{"compound": "Cd2SeTe", "space_group": "P-4m2, tetragonal", "system": "Sb_Se center, 12.5% Sb", "method": "PBE", "remark": "doubtful", "net spin magnetisation per cell [Bohr magnetons]": 0.197, "largest atomic spin magnetic moment [Bohr magnetons]": 0.074}
{"compound": "Cs2HgS2", "space_group": "P2_1/c, monoclinic", "system": "Ag_Hg center, 1 in 6", "method": "r²SCAN", "net spin magnetisation per cell [Bohr magnetons]": 1, "largest atomic spin magnetic moment [Bohr magnetons]": 0.228}
{"compound": "rutile TiO2", "space_group": "P42/mnm", "system": "(100) surface, 11.5 Å film", "method": "PBE", "electron affinity [eV]": 5.5, "experiment": "TiO2 (rutile, P42/mnm): electron affinity = 3.9 eV (approximate)"}
{"compound": "HfTiS4", "space_group": "Cmmm, orthorhombic", "method": "r²SCAN", "ΔHf [eV atom⁻¹]": -1.5}
{"compound": "Zr4Co4BiSb3", "space_group": "P-43m, cubic", "system": "neutral Co_i center, 24-atom cell", "method": "PBE", "maximum host-atom displacement Δr_max [angstrom]": 0.077}
{"compound": "TaWMo2", "space_group": "Fm-3m, cubic", "system": "neutral Mo_Ta center, 32-atom cell, from the pure elements", "method": "PBEsol", "remark": "doubtful", "E_form [eV]": 0.3}
{"compound": "Pb2O3", "space_group": "Cmcm, orthorhombic", "system": "(010) surface plane, 5.5 Å film", "method": "PBEsol", "ionisation energy [eV]": 5.5}
{"compound": "La2TiBiO6", "space_group": "R3, rhombohedral", "system": "Zr_Ti center, 1 in 4", "method": "RPBE", "remark": "doubtful: it includes the strain energy of another functional's geometry", "energy of substitution [eV]": -0.9}
{"compound": "MgSnO3", "system": "(0001) film, about 10 Å thick", "method": "PBE", "electron affinity [eV]": 3.2}
{"compound": "Heusler MnNi2In", "method": "r²SCAN", "magnetic moment [μ_B/atom]": 1.2, "experiment": "saturation moment per atom = 1.085 μB (low-temperature magnetization)"}
{"compound": "MnCo2Ni", "space_group": "Pmm2, orthorhombic", "system": "neutral Ni_Co center (next to 6 Co, 4 Mn and 2 Ni), 32-atom cell", "method": "PBE", "DOS within ~0.4 eV of EF [states/eV per atom]": 1.407, "spin polarization near the Fermi level [%]": 1.01, "net spin magnetisation per cell [Bohr magnetons]": 44.64, "largest atomic spin magnetic moment [Bohr magnetons]": 2.424}
{"compound": "HfZrO4", "space_group": "P2_1/m, monoclinic", "method": "PBEsol", "atomic volume [Å^3/atom]": 11}
{"compound": "L12 AuPd3", "method": "PBEsol", "ΔHf [eV atom⁻¹]": -0.1}
{"compound": "rhombohedral LaGaO3", "system": "(11-20) surface plane, 8.3 Å film", "method": "PBEsol", "electron affinity [eV]": 3.5}
{"compound": "B1 SrO", "system": "(110) surface plane, 7.2 Å film", "method": "r²SCAN", "remark": "doubtful: it includes the strain energy of another functional's geometry", "E_surf [J/m2]": 1.3}
{"compound": "InGa2P3", "space_group": "P2_1, monoclinic", "system": "neutral V_In center, 24-atom cell", "method": "HSE06", "computed largest gap near EF [eV]": 1.123, "computed occupied-unoccupied gap [eV]": 0.000}
{"compound": "Cd2HgZnS4", "space_group": "Amm2, orthorhombic", "method": "rSCAN", "computed E_gap [eV]": 1.2}
{"compound": "MnP-type ZrTe", "space_group": "Pnma, orthorhombic", "method": "optB88-vdW", "DOS within ~0.2 eV of EF [states/eV per atom]": 0.405}
{"compound": "WMoS2Se2", "space_group": "Cm, monoclinic", "system": "nanosheet, 2 layers", "method": "r²SCAN+D3(BJ)", "directionally averaged hole effective mass (harmonic mean) [mₑ]": 1.264}
{"compound": "Mg2CdHg2S2Te3", "space_group": "Cm, monoclinic", "system": "(010) surface plane, 4.4 Å film", "method": "r²SCAN", "ionisation energy [eV]": 5.9}
{"compound": "VNbO4", "space_group": "I41md", "method": "WC", "DOS within ~0.4 eV of EF [states/eV per atom]": 0.406, "spin polarization near the Fermi level [%]": 94.40, "largest atomic spin magnetic moment [Bohr magnetons]": 1.692}
{"compound": "Cu3Au-type Pt3Pb", "system": "Cd_Pb center, 1 in 8", "method": "PBEsol", "energy of substitution [eV]": -0.7}
{"compound": "Ge", "space_group": "I4/mmm, tetragonal", "system": "(110) surface plane, 12.2 Å film, hydrogen-capped", "method": "AM05", "electron affinity [eV]": 3.4}
{"compound": "GaBN2", "space_group": "P3m1, trigonal", "system": "(11-20) surface plane, 4.3 Å film", "method": "vdW-DF-cx", "ionisation energy [eV]": 5.2}
{"compound": "Mo3CoB3", "space_group": "Cmcm, orthorhombic", "method": "r²SCAN", "atomic volume [Å^3/atom]": 10}
{"compound": "NbSiC2", "space_group": "P6_3mc, hexagonal", "method": "LDA", "elastic stiffness coefficient c33 [GPa]": 350.0, "elastic stiffness coefficient c44 [GPa]": 64.08, "Voigt-Reuss-Hill Poisson ratio ν_VRH": 0.304, "isotropic aggregate VP [km s⁻¹]": 8.199, "aggregate shear-wave velocity VS [km s⁻¹]": 4.348, "Debye temperature ΘD from the average sound velocity [K]": 632.9}
{"compound": "Cd3Zn3S5Te", "space_group": "P3m1", "system": "Al substituting for Zn (site 1 of 3), 1 in 9", "method": "PBE", "computed occupied-unoccupied gap [eV]": 0.000}
{"compound": "Y2Sc2InN5", "space_group": "C2/m, monoclinic", "method": "LDA", "directionally averaged hole effective mass (harmonic mean) [mₑ]": 0.557}
{"compound": "Mg2SnSiN4", "space_group": "I-4, tetragonal", "system": "neutral V_Si center, 32-atom cell", "method": "PBE", "net spin magnetisation per cell [Bohr magnetons]": 4.002}
{"compound": "WO2Cl2", "space_group": "Pmc2_1, orthorhombic", "method": "rev-vdW-DF2", "ΔHf [eV atom⁻¹]": -1.7, "experiment": "WO2Cl2 (phase not stated): formation enthalpy = -187.2 kcal/mol, or -1.624 eV/atom"}
{"compound": "In4GaAs4Sb", "space_group": "R3m", "system": "(11-20) surface, 6.5 Å film", "method": "LAK", "remark": "doubtful: it includes the strain energy of another functional's geometry", "E_surf [J/m2]": 0.6}
{"compound": "alpha-quartz SiO2", "space_group": "P3_221, trigonal", "system": "Al_Si center, 1 in 9", "method": "r²SCAN", "net spin magnetisation per cell [Bohr magnetons]": 1, "largest atomic spin magnetic moment [Bohr magnetons]": 0.221}